Calculated properties

Calculations on SnGe4Si7 (#8) with GFN1-xTB (tight binding) (remark: doubtful: the gap is so narrow that the bands may be crossed or inverted) yield a theoretical smallest direct gap of 0.343 eV.

With HSEsol, we obtain for cubic CaHfO3 a theoretical smallest direct gap of 5.621 eV.

Calculations on cubic perovskite RbZnF3 (Pm-3m) (+1% biaxial strain in the (110) plane) with HSE06@PBE yield a theoretical smallest direct gap of 7.378 eV.

With PW91, we obtain for a 2D slab of MoTe2 (+3% in-plane uniaxial strain perpendicular to the shortest lattice vector) a theoretical smallest direct gap of 1.125 eV.

Calculations on HfSi3O8 (#160) with PBE yield a theoretical smallest direct gap of 5.308 eV.

Calculations on B2NP (#160) (+2.4% strain applied along the [0001] axis) with PBE0 (remark: doubtful: the step to a band edge, which was taken from another method's bands, may not hold here) yield a theoretical smallest direct gap of 2.738 eV.

Calculations on Ag2MgHgAs2S6 (#1) with mBJ yield a theoretical smallest direct gap of 2.224 eV.

With HSE06@PBE, we obtain for AlInGa6As8 (#121) a theoretical smallest direct gap of 1.450 eV.

Calculations on TaVMoO8 (Cm) (-1% uniaxial strain along [001]) with HSE06 yield a theoretical smallest direct gap of 2.817 eV.

With B3LYP, we obtain for ZrCoBi (#216) (+0.75% strain applied along the [110] axis) a theoretical smallest direct gap of 2.833 eV.

Calculations on AsF5 (I4/m) with RPBE yield a theoretical smallest direct gap of 3.901 eV.

Calculations on antifluorite Li2Te (Fm-3m) (+2.25% uniaxial strain along [001]) with PBE0@PBE yield a theoretical smallest direct gap of 4.482 eV.

Calculations on stishovite (SiO2) (P42/mnm) (at 4 GPa) with rSCAN yield a theoretical smallest direct gap of 6.475 eV. As measured, SiO2 (P42/mnm) at ambient pressure has an optical gap of 8.75 eV (single crystal, 290 K, optical absorption threshold).

With rev-vdW-DF2, we obtain for HfSnSe4 (#164) (at a pressure of 1.5 GPa) a theoretical smallest direct gap of 0.930 eV.

Calculations on tetragonal BaTiO3 (#99) (biaxial ε∥ = -2.4%, (110) plane) with GW (G₀W₀@PBEsol) yield a theoretical smallest direct gap of 3.693 eV. Experiment gives unstrained BaTiO3 (tetragonal, P4mm) a smallest direct gap of 3.05 eV (single crystal, 298 K, from k^2 extrapolation, optical absorption edge).

Calculations on InAlSb2 (#160) (-1% strain applied along the [0001] axis) with PBE0@PBE yield a theoretical smallest direct gap of 1.465 eV.

Calculations on CdAl2O4 (#82) (at a pressure of 4 GPa) with HSE06@PBE yield a theoretical smallest direct gap of 4.927 eV.

Calculations on Cs2CdSe2O6 (R-3m) with HSE06@PBE yield a theoretical smallest direct gap of 5.737 eV.

Calculations on wurtzite MgO (P63mc) with PBE0@PBE yield a theoretical smallest direct gap of 5.776 eV. In the lab, MgO (Fm-3m) shows a band gap of 7.77 eV (reflectance).

Calculations on CdGeSb2Se5 (P3m1) (-0.5% biaxial strain in the (0001) plane) with HSE06@PBE (remark: doubtful: the step to a band edge, which was taken from another method's bands, may not hold here) yield a theoretical smallest direct gap of 0.530 eV.

With PBE, we obtain for SiGe (#166) (biaxial ε∥ = -1%, (0001) plane) a theoretical smallest direct gap of 0.487 eV.

Calculations on a sheet of BiSbSe3 with HSE06@PBE yield a theoretical smallest direct gap of 1.296 eV.

With SCAN, we obtain for HfZr2TiO8 (#21) (applied [010]–[100] shear of +4.5%) a theoretical smallest direct gap of 3.437 eV.

With PBEsol, we obtain for CoZnSiO4 (#74) (biaxial ε∥ = +2%, (100) plane) a theoretical smallest direct gap of 0.694 eV.

Calculations on HfGeSi2O8 (I-4m2) with PBE0 yield a theoretical smallest direct gap of 4.004 eV.

With PBE, we obtain for a 2D slab of GeBi2Te4 (lattice fixed to that of MnBi2Te4) (remark: doubtful) a theoretical smallest direct gap of 1.102 eV.

With r²SCAN, we obtain for CdZn5S6 (#156) a theoretical smallest direct gap of 2.178 eV.

With WC, we obtain for half-Heusler LuNiSb a theoretical smallest direct gap of 1.095 eV.

With r²SCAN, we obtain for YScN2 (#164) a theoretical smallest direct gap of 1.034 eV.

Calculations on Sr3MgNb2O9 (P-3m1) (+0.5% uniaxial strain along [11-20]) with RPBE yield a theoretical smallest direct gap of 2.971 eV.

Calculations on Mg2GaAl3O8 (#8) (uniaxial ε_[010] = +1.5%, ε⊥ = 0) with PBE0@PBE yield a theoretical smallest direct gap of 5.712 eV.

Calculations on Al2TaBiO8 (#3) with WC yield a theoretical smallest direct gap of 1.593 eV.